First-principles data

PET-MAD-S 1.6+D3(BJ) (machine-learned potential) predicts that As4Se4Br3Cl in Cm, No. 8 has a formation energy from the elements of -0.40 eV per atom.

r2SCAN+D3(BJ)-ATM gives magnesium aluminum selenide (MgAl2Se4) in P-42m, No. 111 a me* of 0.24 m0.

r²SCAN gives CsRb3S2 in P-4m2 a harmonic average of the effective mass of holes over crystal directions of 2.365 m0.

WC gives potassium aluminum selenide (KAlSe2) in C2, No. 5 a formation energy from the elements of -1.16 eV per atom.

optB88-vdW gives Pt3SSe5 in R3, No. 146 an electronic density of states near the Fermi level (within about 0.4 eV) of 0.226 states/eV per atom.

HISS gives beryllium cadmium oxide (BeCd2O3) in Imm2, No. 44 a theoretical direct gap Eg,dir of 2.736 eV.

HSE predicts that NaSnBr3 in Cmc21 has a theoretical band gap of 3.02 eV.

r2SCAN+D3(BJ) predicts that silver gold aluminum sulfide (AgAuAl2S4) in I-4, No. 82 (remark: doubtful: it includes the strain energy of another functional's geometry) has a formation energy from the elements of -0.86 eV per atom.

r²SCAN gives LaCuO2 in P63/mmc (remark: doubtful: two programs disagree under PBEsol) a harmonic average of the effective mass of holes over crystal directions of 2.088 m0.

HSE predicts that yttrium palladium arsenide (YPd2As2) in P-3m1, No. 164 has a lowest q = 0 optical phonon frequency ν_opt (minus sign if imaginary) of 88.12 cm-1.

MS-PBEl predicts that Ca3PbSe4 in Pmmm has a formation energy from the elements of -1.67 eV per atom.

GGA-PBEsol gives gadolinium gallium oxide (GdGa3O6) in R3, No. 146 (-2.4% uniaxial strain along [0001]) a lowest q = 0 optical phonon frequency ν_opt (minus sign if imaginary) of 123.3 cm-1.

r²SCAN gives titanium cobalt germanide (TiCoGe) in P-62m, No. 189 (-1.2% uniaxial strain along [11-20]) an electronic density of states near the Fermi level (within about 0.2 eV) of 0.594 states/eV per atom, a spin polarization near the Fermi level of 13.91 %, a largest on-site spin moment of 0.671 μB, a strain energy Es of 1.192 meV atom⁻¹ and a stress along the uniaxial loading direction (positive for tension) of -2.414 GPa.

GGA-PBEsol gives dicobalt carbide in Pnnm, No. 58 a ρ of 8.184 g cm⁻³, an average nearest-neighbour interatomic distance of 1.877 Å, a unit-cell edge length a of 4.300 Å, a lattice constant b of 4.316 Å, a c lattice constant of 2.840 Å and a Co-site bond length averaged over the 3 nearest neighbours of 1.877 Å. As measured, it has a density of 7.651 g/cm³ (X-ray) and a = 4.371, b = 4.447, c = 2.897 Å (diffraction, on the paper's own axes).

HSE gives Mg2ScCu3 intermetallic in P4/mmm, No. 123 a bulk modulus K of 71 GPa.

GGA-PBEsol predicts that cadmium mercury zinc sulfide (Cd3Hg2ZnS6) in P3m1, No. 156 (remark: doubtful: the gap is so narrow that the bands may be inverted) has a harmonic average of the effective mass of holes over crystal directions of 0.166 m0.